HSE06+D3(BJ) run on rhombohedral tantalum disulfide [No. 160], at 6 GPa finished: density of states within about 0.2 eV of the Fermi level = 0.555 states/eV per atom, mean Fermi velocity = 3.795 10⁵ m/s
SevenNet-0+D3(BJ) (machine-learned potential) run on monoclinic sulfur trioxide [No. 14], +1% uniaxial deformation along [001] finished: volume = 13.6 Å³ per atom; vs experiment: unstrained SO3 (P21/c): volume 13.78 Å³/atom (diffraction)
PET-OMAD-S+D3(BJ) (machine-learned potential) run on HfSn3S6Se2 [P3m1], +3% biaxial strain in the (10-10) plane finished: energy relative to the unstrained cell = 9.975 meV/atom, mean in-plane stress, positive in tension = 2.299 GPa
GGA-PBEsol run on triclinic Al₄B₂N₂As₃P [No. 1], at 10 GPa finished: volume = 13.8 Å³ per atom
r2SCAN+rVV10 run on tetragonal Mn₃Pt₅ [No. 123] (remark: not the ground state) finished: magnetic moment = 1.70 μB per atom
MS0 run on rhombohedral TiCo₂Al₂ [No. 160], -1% uniaxial deformation along [0001] finished: magnetic moment = 0.62 μB per atom
optB88-vdW run on orthorhombic Rb₂SnPo₂ [No. 72] finished: volume = 47.9 Å³ per atom
PET-OMat-S+D3(BJ) (machine-learned potential) run on monoclinic AlBiO₃ [No. 12], (001) in-plane biaxial strain of +2% finished: volume = 12.4 Å³ per atom
r²SCAN run on triclinic Zn₂HgSe₃ [No. 1] finished: electron effective mass = 0.16 electron masses
MS2 run on rhombohedral SrGeF [No. 166] finished: hole mass (harmonic mean over directions) = 0.957 m_e
GGA-PBEsol run on tetragonal Ba₂TiRuO₆ [No. 123], P4/mmm ordering, 67% unlike pairs finished: volume = 12.4 Å³ per atom
HSE06 run on Ta3NbW2Pt2 [Pmm2] finished: calculated band gap = 0.00 eV